Q: What does r2SCAN+rVV10 give for a triclinic Ca2F2O2(11-2) slab [P-1]?
A: The surface energy γ is 0.8 J m⁻².

Q: What does HSE06+D3 give for orthorhombic PPdS [Pbcn]?
A: The V/N is 17 Å^3/atom.

Q: What does r2SCAN+rVV10 give for an orthorhombic AuH3K(111) slab [Cmmm]?
A: The surface energy γ is 0.2 J m⁻².

Q: What does DFT-r2SCAN give for rhombohedral Be2C3Ti2 [R-3m]?
A: The volumetric mass density is 4.08 g/cm^3, the E_hull (compound itself excluded from the hull) is 8 meV per atom, the cohesive energy (E_coh) is 6.35 eV/atom and the DOS(EF) is 0.11 per eV per atom.

Task: estimate the DFT-r2SCAN result for orthorhombic Au2NaTl [Pmma].
Answer: line resistivity at 8 nm linewidth and 300 K (square cross-section, r2SCAN) 25.5 uOhm cm

Task: estimate the DFT-HSE06 result for orthorhombic PdPtS2 [Pmna] (temperature: 300).
Answer: phonon thermal conductivity along c at 300 K from Boltzmann transport calculations with the HSE06 hybrid functional 55.32 W m⁻¹ K⁻¹

Q: What does r2SCAN+rVV10 give for cubic BaBi3 [Pm-3m]?
A: The net spin moment is 0.0 μB/atom.

Q: What does r2SCAN+rVV10 give for PbPdO2 [Pccm]?
A: The V/N is 15 Å^3/atom.
Experiment gives PbPdO2 (Imma) a volume of 15.05 Å³/atom (diffraction).